Crystal, Symmetry, System, Method, Remark, Result, experiment
C10H22, P-1, -, rVV10, doubtful, a 3.990 angstrom; lattice parameter b 4.537 angstrom, "a = 4.174, b = 4.724, c = 13.507 Å (150 K, on the paper's own axes)"
W2Si3Ge, "Amm2, No. 38", "ε_[100] = +1.2%, uniaxial", r²SCAN, -, a 4.640 angstrom; lattice parameter b 4.579 angstrom; unit-cell parameter c 7.881 angstrom; density 10.40 g/cm^3; mean nearest-neighbour distance 2.600 angstrom; shortest Ge–neighbor distance in the first coordination shell 2.608 angstrom, -